Computed values

[PBEsol] Sr2SiGeO6 (space group P21): mean clamped-ion dielectric constant = 3.124, n_avg (long-wavelength limit, mean over directions) = 1.768
[OFR2] KRbH2F4 (space group I422), at p = 4 GPa: V/N = 12.7 Å³/atom
[rVV10] Bi3InSe3Te3 (space group R3m) (remark: without LO-TO splitting): highest optical phonon frequency at Γ = 154 cm⁻¹
[PBEsol] antiperovskite Ba3SnO (space group Pm-3m) (remark: without LO-TO splitting): highest optical phonon frequency at Γ = 165 cm⁻¹
[r2SCAN] SrCaPt2Al (space group Imm2) (remark: without LO-TO splitting): highest optical phonon frequency at Γ = 333 cm⁻¹
[PBEsol] TaFeCoPb (space group F-43m): lowest zone-center optical phonon frequency (negative if imaginary) = 126.5 cm⁻¹
[LDA] CoTaO3 (space group R-3) (remark: doubtful: it includes the strain energy of another functional's geometry): ΔE_f = -2.13 eV/atom
[r2SCAN] Sc2O (space group P-3m1): V/N = 15.6 Å³/atom
[HSE06] Sr2OsRuFe2Si4 (space group C222) (remark: not the ground state): V/N = 17.5 Å³/atom
[MACE-MPA-0 (machine-learned potential)] Ti2Ge (space group I4/mmm): V/N = 16.2 Å³/atom
[r2SCAN+rVV10] Mo3STe5 (space group P3m1): V/N = 24.4 Å³/atom
[PBEsol+D3(BJ)] InGa3Sb4 (space group P-4m2): ΔE_f = -0.03 eV/atom
[r2SCAN] Ca2HgPb (space group Fm-3m), on the lattice of Ca2HgGe: electronic density of states near the Fermi level (within about 0.2 eV) = 0.188 states/eV per atom, Fermi velocity averaged over the Fermi surface = 5.073 10⁵ m/s
[r2SCAN] ThOsH6 (space group R-3m), at p = 6 GPa: volume change = -4.990 %
[SevenNet-0 (machine-learned potential)] NbO (space group Pm-3m), biaxially strained by +3% in the (110) plane: V/N = 13.2 Å³/atom [measured: unstrained NbO (Pm-3m): volume 12.44 Å³/atom (diffraction)]
[PBEsol] Sc4Au6LiCu (space group I4mm): V/N = 17.3 Å³/atom
[rVV10] HfSSe (space group Pmn21): ΔE_f = -1.48 eV/atom
[LAK] Cs2PtI2Br2 (space group Pmm2) (remark: doubtful): direction-averaged hole mass m_h (harmonic mean) = 3.613 m0
[MACE-MPA-0 (machine-learned potential)] PdNiO2 (space group R-3m), biaxially strained by -0.5% in the (0001) plane: V/N = 11.3 Å³/atom
[HSE06] AlB2PAs2 (space group Imm2), -2% [010] uniaxial strain: calculated direct band gap = 2.101 eV
[PBEsol] Hf3CN2 (space group P-62m): ΔE_f = -1.07 eV/atom
[HSE06] CoPd3 (space group P4/mmm): electronic density of states near the Fermi level (within about 0.2 eV) = 0.343 states/eV per atom, spin polarization ratio near the Fermi energy = -25.42 %, largest single-site spin moment (m_max) = 2.513 Bohr magnetons [measured: CoPd3 (phase not stated): ordered moment 2 μB (for Co, neutron diffraction)]
[BEEF-vdW] CaAs2S4 (space group R-3m): m_e* = 0.29 m0
[r2SCAN] OsB (space group Immm): electronic density of states near the Fermi level (within about 0.2 eV) = 0.207 states/eV per atom, Fermi velocity averaged over the Fermi surface = 8.462 10⁵ m/s, isotropically averaged Drude plasma energy = 6.223 eV, directionally averaged resistivity–mean free path product = 11.15 10⁻¹⁶ Ω m²